## VCu7Ge2 (space group I4/mmm)
PBEsol results
magnetic moment per atom: 0.27 μ_B/atom

## monoclinic ordered AgInTe1.5Se0.5 (space group Pc, monoclinic)
HSE06 results
V/N: 32.7 A^3/atom

## Nb3TiC2Sn2 (space group P3m1)
PBEsol results
minimum optical phonon frequency ω_min at the Γ point (imaginary modes negative): 74.80 cm^-1

## trigonal NiCu5Al4 (space group P3m1, trigonal)
PBEsol results
V/N: 12.9 A^3/atom

## SmSF (space group P4/nmm), at 4 GPa
HSE06 results
magnetic moment per atom: 1.67 μ_B/atom

## ferberite (FeWO4), biaxially strained by +1.5% in the (001) plane
r2SCAN results
mean density of states in a window of roughly ±0.4 eV centred on E_F: 0.391 states/eV per atom
spin polarisation of the electronic states near the Fermi level: -99.41 %
maximum spin magnetic moment on a single atom: 3.700 μ_B
strain energy per atom: 3.655 meV per atom
mean biaxial stress (tension positive): 3.937 GPa
measured: FeWO4 (P2/c): ordered moment 4.75 μB (for Fe, at 30 K, by neutron diffraction, on a powder)

## monoclinic K6H4ClF (space group C2/m, monoclinic)
HSE06 results
enthalpy of formation: -0.94 eV per atom

## hexagonal Cs2NbVS4 (space group P-6m2, hexagonal)
LDA (VWN) results
calculated band gap E_g: 0.00 eV

## In2Sb4O8BrCl (space group I4/mmm)
AM05 results
V/N: 15.5 A^3/atom

## tetragonal CaIr2Pb7 (space group I4/mmm, tetragonal)
HSE06 results
remark: without LO-TO splitting
top zone-centre optical mode: 154 cm^-1

## Rh4CuZnGa2 (space group P4/mmm)
PBEsol results
enthalpy of formation: -0.51 eV per atom

## rhombohedral ScIn3S6 (space group R-3, rhombohedral)
HSE12s results
calculated band gap E_g: 2.28 eV